compound & symmetry & case & experimental value & functional & remark & total magnetic moment per atom [Bohr magnetons per atom] \\
\hline
BaFeSeO6 & C2 & spins parallel & - & r²SCAN & - & 0.22 \\
C10H2CuF12O4 & P-1 & at 2 GPa & - & DD-r2SCANH & - & 0.03 \\
trigonal PtAl2Fe9 & P-3m1 & at the lattice parameters of Fe9Al2In & - & PBEsol & - & 1.74 \\
NdNiO2 & P4/mmm & - & - & optPBE-vdW & - & 0.84 \\
rhombohedral Cr2Ti2HfN5 & R3m & - & - & HSE12 & - & 0.53 \\
cubic Ir2FeGe & Fm-3m & - & - & r²SCAN & - & 1.14 \\
cubic MnAg2I6 & Fm-3m & - & - & vdW-DF2 & - & 0.36 \\
MnRuSi & Cm & - & - & v2-sregTM & - & 0.00 \\
trigonal Ni2Fe7 & P-3m1 & +3.6% equibiaxial strain in (0001) & - & r²SCAN & - & 2.41 \\
tetragonal ZnNi8 & I4/mmm & uniaxial strain ∥ [110]: -2% & - & r²SCAN & - & 0.51 \\
trigonal Al2Fe3Si & P-3m1 & +2% (0001) biaxial strain, out-of-plane dimension fixed & - & r²SCAN & doubtful & 0.19 \\
tetragonal In3NiSc4 & P4/mmm & alternating spin-up and spin-down (110) planes & - & r²SCAN & - & 0.00 \\
cubic GaMo4Te4Se4 & F-43m & +1.5% equibiaxial strain in (001) & - & r²SCAN & - & 0.08 \\
zinc blende manganese telluride & - & -1.5% equibiaxial strain in (111) & - & MS-PBEl & - & 2.50 \\
monoclinic CoFe4Se8 & C2/m & - & - & HISS & - & 0.85 \\
tetragonal Sn3Np & P4/mmm & - & - & MS1 & - & 0.00 \\
orthorhombic CoAg2GeSe4 & Pmn21 & AFM ↑↑↓↓ & - & PBEsol & - & 0.00 \\
CsMnVF6 & P-31m & - & - & BEEF-vdW & - & 0.78 \\
stannite copper manganese tin sulfide & - & - & saturation moment per atom = 0.5875 μB (in a saturating field, 1.4 K, vibrating-sample magnetometry) & LDA & - & 0.59 \\
Ca2MgRhO6 & R-3 & -3.6% biaxial strain in the (0001) plane & - & PBEsol & not the ground state & 0.00 \\
hexagonal Sn2Cu2CeLa & P-6m2 & - & - & HSE06 & - & 0.17 \\
tetragonal Mn2LaBaS5 & P4/mmm & -1.5% equibiaxial strain in (001) & - & r²SCAN & - & 0.99 \\
cubic TcMnF6 & Fm-3m & moments aligned ferromagnetically & - & TASK & - & 0.25 \\
MgMnSn & P4/nmm & spins alternating (110) planes & - & v2-sregTM & - & 0.00 \\